First-principles data

When WC-type HfS (P-6m2) is calculated with r²SCAN+rVV10, the ΔEf is -1.7 eV per atom.

When NdCoB5O10 (P21/c) is calculated with r²SCAN+U, the ΔG(*OH) is 0.75 eV, the overpotential for the oxygen evolution reaction (OER) is 1.20 V, the free energy change from *OH to *O is 2.43 eV and the unsigned offset of the step free energy ΔG(OH → O) from 1.6 eV is 0.83 eV.

We ran r²SCAN+U on the (10-12) surface of BaVTeO6 (P-31c) and found that its anion-site hydrogen adsorption energy ΔE_ads is -1.34 eV.

We ran DFT-r2SCAN on a (10-14)-oriented surface of Mg2SeS (R-3m) and found that its ionization potential is 5.3 eV.

We ran DFT-r2SCAN on interstitial S in CaNbB4 (P6/mmm) and found that its binding energy for single-S insertion is -4.80 eV, its effective volume of one added sulfur atom is 19.1 Å³ and its ΔM_tot of the cell on adding one S atom is 0.00 μ_B.

We ran the study of doping limits (r²SCAN, against HSE06's band edges) on low-temperature monoclinic barium bismuth oxide (P21/c) and found that its EF − EV at the p-type doping limit is 0.14 eV.

We ran r²SCAN+rVV10 on SrNiTeO6 (P312) and found that its atomic volume is 13 Å3/atom.

When Ta7NbW4 (Immm) (slab: large) is calculated with RPBE (remark: +1.51 eV on another face), the difference in energy of adsorption (H minus N) at the GGA-RPBE level is 1.173 eV.

When the (110) surface of inverse spinel Zn2SnO4 (Imma) is calculated with DFT-r2SCAN, the specific surface energy is 1.2 J/m².

We ran r²SCAN+U, at the ground state's structure on barium calcium carbonate (BaCa(CO3)2) (P321) and found that its estimated depth of the Ce³⁺ 5d level below the conduction band edge is 1.13 eV.

We ran DFT-r2SCAN on LaAgF4 (P4/mmm) and found that its computed Eg is 3.3 eV.

We ran r²SCAN+rVV10 on LiN2 (P63/mmc) and found that its atomic volume is 10 Å3/atom.

When scandium monobromide (ScBr) (R-3m) is calculated with r²SCAN+D4, the D_calc is 3.98 g/cm³, the E_hull (compound itself excluded from the hull) is 30 meV atom⁻¹ and the electronic DOS g(EF) is 0.56 per eV per atom.

When BiTh3Te2 (P4/mmm) is calculated with r²SCAN+rVV10, the bulk elastic modulus is 88 GPa.

We ran DFT-r2SCAN on a (20-21)-oriented surface of Ti2IrGa3 (P63/mmc) and found that its specific surface energy is 1.5 J/m².

We ran r²SCAN+U, scaled to measurement on Mg2BN2Br (C2/c) and found that its Mn²⁺ luminescence energy from r2SCAN+U is 2.04 eV.

We ran DFT-r2SCAN on interstitial Si in Hf5Ge4 (Pnma) and found that its binding energy for single-Si insertion is -2.19 eV, its effective volume of one added silicon atom is 18.0 Å³ and its ΔM_tot of the cell on adding one Si atom is 0.00 μ_B.

We ran DFT-r2SCAN on a (20-25)-oriented surface of Nb3O (R-3c) and found that its specific surface energy is 2.1 J/m².

When Ag8Cd15Al8ReO32 (P1) is calculated with DFT-r2SCAN (remark: the magnetic order is undecided), the net magnetization is 0.0 Bohr magnetons per atom.

When dimagnesium silicate (Mg2SiO4) (R-3) is calculated with a hybrid's calculation of manganese's light (HSE06 ΔSCF on r²SCAN+U's structure, scaled to measurement), the Eem(Mn²⁺) is 2.364 eV.

We ran DFT-r2SCAN on a (10-11)-oriented surface of NaPd3B (P6/mmm) and found that its vacuum work function is 3.7 eV.

We ran r²SCAN+U+rVV10 on the (1-11) surface of Pb5Hf5O14 (P1) and found that its specific surface energy is 1.1 J/m².

When Y2V3O9 (P21) is calculated with r²SCAN+U, the atomic volume is 11 Å3/atom.

When sodium indium double tungstate (NaInW2O8) (P2/c) is calculated with r²SCAN+rVV10, the m*_DOS,e is 10.69 m0, the hole DOS mass is 7.14 m0, the minimum CB to CB+1 separation ΔE_min around the CBM is 0.03 eV, the electron effective mass in the lightest direction is 3.60 m0, the magnitude of the exchange splitting of the conduction band edge is 0.00 eV and the CB to CB+1 separation ΔE at the CBM k-point is 0.26 eV.

When Rb2Al2Sb2O7 (P-3m1) is calculated with DFT-HSE06, the computed Eg is 4.6 eV.

When elemental sulfur (S) (P3221) is calculated with r²SCAN+rVV10, the ionisation energy of a hydrogen-like donor is 427.7 meV, the aB* of a hydrogen-like donor is 3.18 Å and the static dielectric constant for point-charge screening is 5.3.

We ran r²SCAN+rVV10 on SrRhSb (Pnma) and found that its computed Eg is 0.0 eV.

When a neutral O vacancy in disodium molybdate (Na2MoO4) (Fd-3m) (O-rich) is calculated with DFT-r2SCAN, the E_form is 5.3 eV.

We ran DFT-HSE06 on SrAl2S4 (Cccm) and found that its computed minimum direct energy gap is 5.02 eV and its computed band gap including spin-orbit coupling is 5.00 eV.

When a (001)-oriented surface of Tc2Ge (I4/mmm) is calculated with DFT-r2SCAN, the specific surface energy is 1.6 J/m².

When a (107)-oriented surface of SrZnBi2 (I4/mmm) is calculated with DFT-PBEsol, the specific surface energy is 0.5 J/m².

When a (11-22)-oriented surface of LaPt4Ga6 (P-6m2) is calculated with r²SCAN+rVV10, the specific surface energy is 1.4 J/m².